At the DFT-PBEsol level, Ga2BiSbO8 (space group Cmmm) shows a lowest Γ-point phonon frequency excluding acoustic modes (imaginary reported as negative) of 94.25 1/cm.

According to PET-OMAD-S (machine-learned potential), Ga4AlAsBi4 (space group R3m) (remark: metallic, and in good metals electrons carry most of the heat; the lattice part leaves out scattering by electrons, so may be too high) has a lowest Γ-point phonon frequency excluding acoustic modes (imaginary reported as negative) of 22.55 1/cm, an isotropic average of the lattice thermal conductivity tensor at room temperature of 4.773 W/(m·K), a basal-plane (⊥ c) lattice thermal conductivity at room temperature of 5.171 W/(m·K) and a Tr(κL)/3 at room temperature with zero isotopic mass variance of 4.786 W/(m·K).

According to SevenNet-l3i5 (machine-learned potential), CaPt3B2 (space group P6/mmm) has an E_f of -0.51 eV atom⁻¹.

According to DFT-r2SCAN, ZnScAlSe3Te (space group P1) (remark: without LO-TO splitting) has a highest optical phonon frequency at Γ of 358 1/cm.

According to BEEF-vdW, Y2PtIn (space group P4/mmm) has an E_f of -0.84 eV atom⁻¹.

According to RS-DDH, NaInS2 (space group P-3m1) has a calculated minimum direct energy gap of 3.229 eV.

At the SOGGA level, Cs3NaSe (space group Pm-3m) (remark: doubtful: the gap is so narrow that the bands may be inverted) shows a reciprocal of the direction-averaged inverse hole effective mass of 1.002 m₀.

According to rVV10, Ta2MoSe4Te2 (space group P3m1) has an electronic DOS in a window of about ±0.2 eV centered on the Fermi energy of 0.741 states/eV per atom.

At the r2SCAN+D3(BJ)-ATM level, Ag2Rh5 (space group I4/mmm) shows an electronic DOS in a window of about ±0.2 eV centered on the Fermi energy of 1.106 states/eV per atom.

In experiments on SiP (Cmc21), the volume is 20.64 Å³/atom (293 K, diffraction). At the rev-vdW-DF2 level, SiP (space group P-3m1) shows a volume of 20.5 A^3/atom.

At the DFT-PBEsol level, C15b Laves phase MgCu4Sn (ε_biax = -1% in the (001) plane) shows an electronic DOS in a window of about ±0.2 eV centered on the Fermi energy of 0.150 states/eV per atom, a strain energy of 1.886 meV per atom and a ⟨σ∥⟩ (tension positive) of -2.189 GPa.

At the DFT-r2SCAN level, GaPS2TeSe (space group P1) (keeping the AlPS2TeSe lattice) shows a calculated minimum direct energy gap of 1.968 eV.

According to DFT-r2SCAN, Li4Be4AsP3 (space group Imm2) has a conduction-band effective mass of 0.33 m₀.

According to vdW-DF, MoV2S6 (space group R-3) has a lowest Γ-point phonon frequency excluding acoustic modes (imaginary reported as negative) of -55.36 1/cm.

At the DFT-r2SCAN level, ZrRhPdAu (space group Pmmm) (ε_[010] = -0.8%, uniaxial) shows an electronic DOS in a window of about ±0.2 eV centered on the Fermi energy of 0.187 states/eV per atom, an avg. Fermi velocity vF of 3.804 10⁵ m/s, a strain energy of 0.590 meV per atom and a uniaxial stress (+ tensile, − compressive) of -1.441 GPa.

According to DFT (LDA), Mg2C3 (space group Pnnm) (ε_biax = -2.4% in the (001) plane) has a lowest Γ-point phonon frequency excluding acoustic modes (imaginary reported as negative) of 100.1 1/cm, a mean clamped-ion dielectric constant of 5.649 and a static refractive index n(0) averaged over directions of 2.377.

According to DFT-PBEsol, Pd2AgGa (space group P4/mmm) has an E_f of -0.46 eV atom⁻¹.

According to DFT-r2SCAN, Li2YScSe3S (space group Pm) has a reciprocal of the direction-averaged inverse hole effective mass of 0.590 m₀, a maximum phonon frequency at Γ (simulation cell) of 312.7 1/cm and an alloy formation enthalpy from the P2/m parent compounds Li2YScSe4 and Li2YScS4 of 1.994 meV per atom.

At the DFT-r2SCAN level, HfPdCuIn (space group F-43m) (+3% biaxial strain in the (110) plane) shows an electronic DOS in a window of about ±0.2 eV centered on the Fermi energy of 0.386 states/eV per atom, an avg. Fermi velocity vF of 5.271 10⁵ m/s, a strain energy of 19.45 meV per atom and a ⟨σ∥⟩ (tension positive) of 5.945 GPa.

According to HSEsol, PtRhSi (space group F-43m) (remark: without LO-TO splitting) has a highest optical phonon frequency at Γ of 368 1/cm.

At the DFT-r2SCAN level, CaAgO2 (space group P4/mmm) (keeping the SrAgO2 lattice) shows a calculated band gap of 0.00 eV.

According to rVV10, VTaCSe2 (space group P3m1) (remark: without LO-TO splitting) has a highest optical phonon frequency at Γ of 559 1/cm.

According to HSE06+D3, CF4 phase II (at a pressure of 1 GPa) has a lowest Γ-point phonon frequency excluding acoustic modes (imaginary reported as negative) of 47.74 1/cm.

At the N12-SX level, KNa2Au3Sb2 (space group R-3m) shows a calculated band gap of 0.26 eV.